formula & space group & expt. & theory & result \\
\hline
Gd$_3$InS$_6$ & Pnnm, orthorhombic & - & r²SCAN & formation energy per atom -2.0 eV atom⁻¹ \\
MnNiRhSn & F$\bar{4}$3m, cubic & - & r²SCAN & abs(m$_{spin}$) on Mn (SOC) 3.96 μB; abs(m$_{spin}$) on Ni (SOC) 0.57 μB; abs(m$_{spin}$) on Rh (SOC) 0.42 μB; net μ$_{spin}$ (SOC) 4.96 μB per formula unit \\
hexagonal europium(III) oxide & - & Eu2O3 (cubic C-type, Ia-3): bulk modulus = 142 GPa (powder, high-pressure synchrotron XRD) & r²SCAN & pressure derivative of the band gap 5.2 meV/GPa; calculated hydrostatic deformation potential of the gap (dE_g/dlnV) -0.65 eV; calculated volume deformation potential of the minimum direct band gap -0.75 eV; normalized volume derivative of the magnetic moment, (V/M)(dM/dV) 0.10; hydrostatic bulk modulus 125 GPa \\
Gd$_2$Cu$_2$O$_2$TeS & P4mm, tetragonal & - & HSE06 & calculated bandgap energy 1.9 eV \\
MgCo$_2$NiC & P4/mmm, tetragonal & - & r²SCAN & calculated bandgap energy 0.0 eV \\
Cs4NaPu3Br12 & C2/m & - & r2SCAN+U & abs(m$_{spin}$) on Pu (SOC) 5.16 μB; net μ$_{spin}$ (SOC) 16.60 μB per formula unit \\
RbK3Na2Cl6 & C2/m & - & r2SCAN+rVV10 & m* of holes at 4° from the normal to (100) 4.2 m0; effective hole mass parallel to b 5.1 m0; m$_h$ at 4° to [001] 5.2 m0 \\
TiMn$_6$Sn$_6$ & P6/mmm, hexagonal & - & r²SCAN & abs(m$_{spin}$) on Mn (SOC) 3.53 μB \\
CaPd$_2$Au$_{10}$ & Fmmm, orthorhombic & - & r²SCAN & ε$_2$ at 3 eV excluding the intraband (Drude) term 10; ε$_2$ at 5 eV excluding the intraband (Drude) term 5.1 \\
Sr2NiPt4Sn3 & P-4m2 & - & r²SCAN & normalized volume derivative of the magnetic moment, (V/M)(dM/dV) 2.05; hydrostatic bulk modulus 93.9 GPa \\
Cs$_2$Pu$_3$RuO$_{12}$ & C2/m, monoclinic & - & r²SCAN & electron effective mass at 11° from the c axis 1.1 m0; m$_e$* along b 2.6 m0; electron eff. mass (11° off the (100) normal) 4.9 m0 \\
La$_2$YSc & Pmmm, orthorhombic & - & r²SCAN & formation energy per atom 0.1 eV atom⁻¹ \\
SrLa2Mg3 & P4/mmm & - & r²SCAN & CIELAB lightness L* 81; a* -3; yellowness (b*) 4; CIELAB chroma C* 5 \\
potassium nitrite & P2$_1$/c, monoclinic & - & HSE06 & calculated minimum direct band gap 4.56 eV; calculated band gap including spin-orbit coupling 4.49 eV \\
ZrPtAu & I4mm, tetragonal & - & r²SCAN & calculated band gap including spin-orbit coupling 0.00 eV \\
MgCoMn3O8 & C2/m & - & r2SCAN+U & J$_s$ 0.83 T \\